First-principles data

* half-Heusler TiCoSb (F-43m): vdW-DF2 isotropic modulus of rigidity 59.2 GPa, effective isotropic Young modulus Y 152 GPa, isotropic Poisson ratio ν 0.279, elastic stiffness constant C11 205 GPa, elastic stiffness constant C12 69.0 GPa, elastic stiffness constant C13 69.0 GPa; vs expt.: Young's modulus 196 GPa (half-Heusler, polycrystal, spark plasma sintered, PEM)
* NaMnF3 (Pnma): AM05 isotropic modulus of rigidity 25.9 GPa, effective isotropic Young modulus Y 68.1 GPa, isotropic Poisson ratio ν 0.312, elastic stiffness constant C11 109 GPa, elastic stiffness constant C12 40.7 GPa, elastic stiffness constant C13 48.6 GPa
* Y3Ga5O12 garnet: r²SCAN+D3 isotropic modulus of rigidity 91.0 GPa, effective isotropic Young modulus Y 234 GPa, isotropic Poisson ratio ν 0.283, elastic stiffness constant C11 294 GPa, elastic stiffness constant C12 122 GPa, elastic stiffness constant C13 122 GPa; vs expt.: shear modulus 92 GPa (garnet, single crystal, average from measured elastic constants, Brillouin scattering), Young's modulus 235 GPa (garnet, single crystal, average from measured elastic constants, Brillouin scattering), Poisson's ratio 0.28 (garnet, single crystal, average from measured elastic constants, Brillouin scattering), C11 287 GPa (single crystal), C12 117.3 GPa (ultrasonic velocities)
* PbF2 (Fm-3m): BLYP isotropic modulus of rigidity 22.1 GPa, effective isotropic Young modulus Y 59.4 GPa, isotropic Poisson ratio ν 0.341, elastic stiffness constant C11 98.4 GPa, elastic stiffness constant C12 44.5 GPa, elastic stiffness constant C13 44.5 GPa; vs expt.: shear modulus 22.97 GPa (fluorite, single crystal, 300 K, Hill average of single-crystal constants, ultrasonic pulse), Young's modulus 60.6 GPa (β), Poisson's ratio 0.33 (β), C11 88.8 GPa (fluorite, single crystal), C12 47.2 GPa (fluorite, single crystal)
* 3C-SiC (F-43m): B3LYP isotropic modulus of rigidity 204 GPa, effective isotropic Young modulus Y 467 GPa, isotropic Poisson ratio ν 0.144, elastic stiffness constant C11 411 GPa, elastic stiffness constant C12 122 GPa, elastic stiffness constant C13 122 GPa; vs expt.: shear modulus 168 GPa (β, ZnS type), Young's modulus 400 GPa (β, ceramic), Poisson's ratio 0.14 (3C (β)), C11 390 GPa (cubic), C12 142 GPa (cubic)
* cyanospinel K2Hg(CN)4: AM05 isotropic modulus of rigidity 3.80 GPa, effective isotropic Young modulus Y 10.4 GPa, isotropic Poisson ratio ν 0.373, elastic stiffness constant C11 19.7 GPa, elastic stiffness constant C12 10.7 GPa, elastic stiffness constant C13 10.7 GPa
* Eu (Im-3m): RPBE isotropic modulus of rigidity 7.95 GPa, effective isotropic Young modulus Y 19.6 GPa, isotropic Poisson ratio ν 0.231, elastic stiffness constant C11 26.3 GPa, elastic stiffness constant C12 1.5 GPa, elastic stiffness constant C13 8.9 GPa; vs expt.: Eu (bcc, Im-3m): shear modulus 7.9 GPa (300 K), Young's modulus 18.2 GPa, Poisson's ratio 0.167
* MnSiO3 clinopyroxene: r²SCAN+U isotropic modulus of rigidity 48.0 GPa, effective isotropic Young modulus Y 121 GPa, isotropic Poisson ratio ν 0.257, elastic stiffness constant C11 204 GPa, elastic stiffness constant C12 88.8 GPa, elastic stiffness constant C13 76.1 GPa